When orthorhombic InAl5P6 in #21 is calculated with DFT (PBEsol), the low-frequency dielectric constant is 11.0. We ran rVV10 on rhombohedral In4Se3S in #160 (uniaxially strained by +1% along [11-20], zero transverse strain) (remark: without LO-TO splitting) and found that its highest optical phonon frequency at Γ is 242 cm^-1. We ran rVV10 on Ga2AlTe3 in C2/m (+2.4% uniaxial strain along [010], other dimensions held) and found that its lowest optical-branch frequency at the BZ center (negative for an imaginary mode) is 39.52 cm^-1. We ran DFT (r2SCAN) on tetragonal LaVO4 and found that its bulk elastic modulus is 117 GPa. In experiments on LaVO4 (I41/amd), the bulk modulus is 93 GPa (nanostructure, high-pressure XRD). When tetragonal BeZn2HgTe4 in #111 is calculated with TM, the harmonic mean of the directional hole effective masses is 0.205 m₀. When monoclinic Si6CSn2Ge3 in #5 ((001) in-plane biaxial strain of +1.6%) is calculated with DFT (r2SCAN), the lattice parameter along the a axis is 12.34 Å, the unit cell dimension b is 5.585 Å, the unit cell dimension c is 7.757 Å, the calculated density is 4.164 g/cm^3, the avg. NN distance r_NN is 2.241 Å and the d_min(Ge–first shell) is 2.366 Å. We ran DFT (r2SCAN) on orthorhombic MgAlGaO4 in #36 and found that its highest Γ-point phonon frequency of the simulation cell is 777.0 cm^-1 and its MgAl2O4–MgGa2O4 mixing energy (Cmcm endmembers as reference) is 6.025 meV/atom. We ran optPBE-vdW on rhombohedral GaAl3As3Sb in #160 and found that its average volume per atom is 25.4 Å³ per atom.